Computed values

Task: estimate the r2SCAN+rVV10 result for SnZnS$_2$ (space group P6$_3$mc).
Answer: unit-cell edge length a 3.802 Å, c 14.89 Å, calculated density 4.424 g/cm3 and mean nearest-neighbour distance 2.424 Å

Task: estimate the r²SCAN result for Mg$_3$Zn$_2$O$_5$ (space group R-3m) (at 4 GPa).
Answer: unit-cell edge length a 2.972 Å, c 36.28 Å, calculated density 5.091 g/cm3, mean nearest-neighbour distance 2.089 Å, shortest Mg–neighbor distance in the first coordination shell 2.077 Å and maximum first-shell bond length around magnesium 2.093 Å

Task: estimate the r²SCAN result for ε-Ag$_3$Sn (space group Pmmn) (+0.75% uniaxial strain along [010]) (remark: doubtful: the k-mesh, or the interpolation on it, may be too coarse).
Answer: unit-cell edge length a 4.812 Å, cell length b 6.050 Å and c 5.185 Å
As measured, Ag3Sn (Pmmn) has a = 2.99, c = 4.81 Å (on the paper's own axes).

Q: What does r2SCAN+D3(BJ) give for ReMoS3Te (space group P3m1) (at 3 GPa)?
A: The unit-cell edge length a is 3.171 Å, the c is 12.54 Å, the calculated density is 7.693 g/cm3, the mean nearest-neighbour distance is 2.441 Å, the shortest Re–neighbor distance in the first coordination shell is 2.340 Å and the maximum first-shell bond length around rhenium is 2.340 Å.

Task: estimate the r²SCAN result for Ba$_2$LaZrO$_6$ (space group C2/m) (at 8 GPa).
Answer: unit-cell edge length a 10.45 Å, cell length b 6.009 Å, c 6.157 Å, calculated density 6.320 g/cm3, mean nearest-neighbour distance 2.201 Å and shortest Zr–neighbor distance in the first coordination shell 2.069 Å

Task: estimate the HSE06 result for Pb$_3$STe$_2$ (space group I4/mmm).
Answer: unit-cell edge length a 4.505 Å, c 18.97 Å, calculated density 7.841 g/cm3, mean nearest-neighbour distance 3.071 Å and mean Te–neighbor distance (6 nearest neighbors) 3.220 Å

Task: estimate the r²SCAN result for rock-salt BaO (space group Fm-3m).
Answer: unit-cell edge length a 5.542 Å, calculated density 5.982 g/cm3, mean nearest-neighbour distance 2.771 Å, shortest O–neighbor distance in the first coordination shell 2.771 Å and maximum first-shell bond length around oxygen 2.771 Å
Experimentally, it has a = 5.53 Å (rock salt) and a density of 6.02 g/cm³ (halite type).

Task: estimate the PBEsol result for CsErS$_2$ (space group R-3m).
Answer: unit-cell edge length a 4.039 Å, c 23.54 Å, calculated density 5.457 g/cm3, mean nearest-neighbour distance 2.901 Å, shortest Cs–neighbor distance in the first coordination shell 3.427 Å and maximum first-shell bond length around cesium 3.427 Å
In the lab, CsErS2 (R-3m) shows a = 4.039, c = 24.017 Å.

Task: estimate the r2SCAN+rVV10 result for MgGe$_2$I$_6$ (space group C2/m).
Answer: unit-cell edge length a 18.40 Å, cell length b 4.198 Å, c 8.466 Å, calculated density 4.865 g/cm3, mean nearest-neighbour distance 2.958 Å and angle β between the conventional lattice vectors a and c 103.6 degrees

Q: What does HSE06 give for spinel zinc gallate?
A: The unit-cell edge length a is 8.336 Å, the calculated density is 6.165 g/cm3, the mean nearest-neighbour distance is 1.980 Å, the shortest Ga–neighbor distance in the first coordination shell is 1.990 Å and the maximum first-shell bond length around gallium is 1.990 Å.
When it is measured, a = 8.335 Å (cubic spinel, powder, x-ray diffraction) and the density is 6.08 g/cm³ (spinel, X-ray density).

Q: What does r²SCAN give for cristobalite-type boron phosphate (at 12 GPa)?
A: The unit-cell edge length a is 4.027 Å, the c is 6.666 Å, the calculated density is 3.249 g/cm3, the mean nearest-neighbour distance is 1.462 Å, the shortest O–neighbor distance in the first coordination shell is 1.450 Å and the maximum first-shell bond length around oxygen is 1.520 Å.
In the lab, BPO4 (I-4) at ambient pressure shows a = 4.33 Å (powder, X-ray diffraction). In the lab, BPO4 (high-cristobalite type, I-4) at ambient pressure shows a density of 2.802 g/cm³ (X-ray density).

Q: What does PBEsol give for V$_4$N$_2$PAs (space group P-6m2)?
A: The unit-cell edge length a is 3.018 Å, the c is 11.18 Å, the calculated density is 6.362 g/cm3 and the mean nearest-neighbour distance is 2.128 Å.

Task: estimate the r²SCAN result for Cu$_2$Au$_2$Ag (space group C2/c).
Answer: unit-cell edge length a 4.904 Å, cell length b 13.65 Å, c 4.893 Å, calculated density 13.77 g/cm3, mean nearest-neighbour distance 2.670 Å and angle β between the conventional lattice vectors a and c 112.1 degrees

Task: estimate the r²SCAN result for YNi$_2$Zn$_4$ (space group I4/mmm).
Answer: unit-cell edge length a 6.374 Å, c 4.986 Å, calculated density 7.670 g/cm3 and mean nearest-neighbour distance 2.515 Å

Task: estimate the r²SCAN result for Ti$_2$Al (space group P-62m).
Answer: unit-cell edge length a 5.046 Å, c 4.538 Å, calculated density 4.073 g/cm3 and mean nearest-neighbour distance 2.781 Å

Task: estimate the r²SCAN result for Ta$_2$CoRu$_5$ (space group I4/mmm).
Answer: unit-cell edge length a 5.428 Å, c 7.656 Å, calculated density 13.63 g/cm3, mean nearest-neighbour distance 2.710 Å and mean Ta–neighbor distance (12 nearest neighbors) 2.712 Å

Task: estimate the r²SCAN result for CaPdO$_3$ (space group Cmcm).
Answer: unit-cell edge length a 3.096 Å, cell length b 9.829 Å, c 7.368 Å, calculated density 5.763 g/cm3, mean nearest-neighbour distance 2.068 Å and mean Ca–neighbor distance (8 nearest neighbors) 2.421 Å

Q: What does PBEsol give for TiP-type ZrAs (space group P63/mmc) (started as P63/mmc)?
A: The unit-cell edge length a is 3.782 Å, the c is 12.83 Å, the calculated density is 6.946 g/cm3, the mean nearest-neighbour distance is 2.678 Å and the shortest interatomic distance involving Zr is 2.645 Å.
In the lab, it shows a = 3.804, c = 12.867 Å (α, TiAs type, 298 K).

Q: What does r²SCAN give for SrCaPtAu (space group C2)?
A: The unit-cell edge length a is 4.117 Å, the cell length b is 11.11 Å, the c is 4.522 Å, the calculated density is 8.342 g/cm3, the mean nearest-neighbour distance is 2.967 Å and the mean Au–neighbor distance (9 nearest neighbors) is 3.081 Å.

Q: What does r²SCAN give for CsAcSeTe (space group R3m)?
A: The unit-cell edge length a is 4.759 Å, the c is 26.11 Å, the calculated density is 5.510 g/cm3 and the mean nearest-neighbour distance is 3.357 Å.

Task: estimate the r²SCAN result for AgInAt$_4$ (space group I-4) (+1.6% biaxial strain in the (001) plane).
Answer: unit-cell edge length a 6.780 Å, c 12.22 Å, calculated density 6.280 g/cm3, mean nearest-neighbour distance 2.864 Å, shortest In–neighbor distance in the first coordination shell 2.850 Å and maximum first-shell bond length around indium 2.850 Å

Q: What does r²SCAN give for LaRhP (space group I41md)?
A: The unit-cell edge length a is 4.141 Å, the c is 14.38 Å, the calculated density is 7.348 g/cm3 and the mean nearest-neighbour distance is 2.634 Å.
Experiment gives LaRhP (I41md) a = 4.185 Å.

Task: estimate the HSE06 result for rubidium hexachlorostannate (Rb$_2$SnCl$_6$) (space group P-3m1).
Answer: unit-cell edge length a 7.200 Å, c 6.296 Å, calculated density 2.951 g/cm3, mean nearest-neighbour distance 2.684 Å and mean Rb–neighbor distance (15 nearest neighbors) 3.843 Å

Task: estimate the r²SCAN result for BaTiRhP2 (space group F222).
Answer: unit-cell edge length a 5.613 Å, cell length b 5.614 Å, c 13.22 Å, calculated density 5.581 g/cm3, mean nearest-neighbour distance 2.620 Å and mean Ti–neighbor distance (4 nearest neighbors) 2.426 Å